Calculations on HfZrTi2N2 (P21) (-2.4% biaxial strain in the (010) plane) with PBE yield a calculated band gap E_g of 0.0 eV.

With PBEsol+D3(BJ), we obtain for AgAlO2 (P63/mmc) (+1.5% biaxial strain in the (0001) plane, other dimensions held) (remark: doubtful) a hole effective mass m_h* harmonically averaged over directions of 2.294 m_0.

With HSE06@PBE, we obtain for zinc-blende InP (#216) (biaxially strained by -1% in the (001) plane) a calculated band gap E_g of 1.1 eV. Experimentally, unstrained InP (cubic (-43m), F-43m) has a band gap of 1.35 eV.

With r2SCAN, we obtain for Ag4VF7 (Cm) a calculated band gap on the k-point mesh, which may exceed the true gap (0 if below 0.1 eV) of 0.00 eV.

Calculations on CsAgF3 (#140) ((001) biaxial strain, ε_∥ = +2.4%, ε_⊥ = 0) with WC yield a density of electronic states g(E) within roughly 0.2 eV on either side of the Fermi level of 0.217 states/eV per atom, a strain energy of 3.096 meV per atom and a mean in-plane normal stress in the tension-positive convention of 1.471 GPa.

Calculations on SC16 GaAs (Pa-3) with Tersoff (force field) yield a volume per atom of 21 Å³/atom. Experiment gives GaAs (F-43m) a volume of 22.59 Å³/atom (diffraction).

Calculations on delafossite PtCoO2 with revPBE yield a density of electronic states g(E) within roughly 0.2 eV on either side of the Fermi level of 0.167 states/eV per atom and an average electron speed at the Fermi level of 6.266 10⁵ m/s.

Calculations on YAlIn2N4 (#25) with MACE-MPA-0 (machine-learned potential) yield an enthalpy of formation of -0.5 eV per atom.

Calculations on a 2D sheet of CdI2 (ε_biax = -2% in plane) with r2SCAN yield a calculated band gap E_g of 2.8 eV.

With PBEsol, we obtain for Mo5B6 (#65) (biaxially strained by +3% in the (001) plane) a strain energy of 32.39 meV per atom and a mean in-plane normal stress in the tension-positive convention of 16.97 GPa.

With PBE, we obtain for Na2CuF4 (P21/c) (+2% uniaxial strain along [010]) a cell length a of 3.343 Å, a cell length b of 9.615 Å, a c-axis lattice parameter of 5.688 Å, a ρ of 3.375 g/cm3, a nearest-neighbor distance averaged over all atoms of 2.054 Å and a shortest bond length from Na to its first coordination sphere of 2.319 Å. As measured, Na2CuF4 (P21/c) has a = 3.267 Å (single crystal, single-crystal X-ray diffraction, on the paper's own axes).

With LDA, we obtain for Sc2ZrAs2Se2 (#47) (biaxially strained by -2% in the (001) plane) a d_max from Sc to its first coordination shell of 2.668 Å and a strain along the (001) plane normal of 0.533 %.

Calculations on Sn4C3Ge (R3m) with LDA yield a density of electronic states g(E) within roughly 0.2 eV on either side of the Fermi level of 0.188 states/eV per atom.

Calculations on CoNi3Si4 (Pm) (on the lattice of PtNi3Si4) with PBE yield a nearest-neighbor distance averaged over all atoms of 2.320 Å and a mean distance d_avg of the 10 nearest atoms from the Co site of 2.528 Å.

With r²SCAN+rVV10, we obtain for CrF2 (P42/mnm) (remark: not the ground state) a largest local magnetic moment (spin contribution) of 3.751 μB. As measured, CrF2 (distorted rutile, P21/c) has an ordered moment of 4 μB (for Cr).

With GW (G0W0@PBE), we obtain for zinc-blende CuCl (#216) a calculated band gap E_g of 1.3 eV. In the lab, CuCl (F-43m) shows a band gap of 3.43 eV (zincblende, 4.2 K, direct).

Calculations on VMn2Al (#123) with LDA (remark: doubtful: it includes the strain energy of another functional's geometry) yield a configurational energy (Fm-3m ordering taken as zero) of 35.94 meV per atom.

Calculations on HfSi3O8 (P3m1) with LDA yield a hole effective mass m_h* harmonically averaged over directions of 1.579 m_0.

Calculations on monoclinic NaOH (P21/m) (-1.5% uniaxial strain along [010]) with PBEsol yield a lowest optical phonon frequency at Γ (imaginary shown as negative) of -374.2 cm^-1.

Calculations on Mg2GeSiN4 (#7) (uniaxial [100] strain of -0.8%) with PBEsol yield a volume per atom of 11 Å³/atom.

With r2SCAN, we obtain for Sr3CoGe5O14 (#150) a largest local magnetic moment (spin contribution) of 2.700 μB.

Calculations on MgAl2ZrO6 (#155) (pressure: 3 GPa) with PBE yield a volume per atom of 10 Å³/atom.

Calculations on wurtzite ZnS ((0001) biaxial strain, ε_∥ = -2.4%, ε_⊥ = 0) with revPBE yield a strain energy of 12.63 meV per atom and a mean in-plane normal stress in the tension-positive convention of -4.242 GPa.

With optB88-vdW, we obtain for CoNiF4 (#65) a largest local magnetic moment (spin contribution) of 2.583 μB.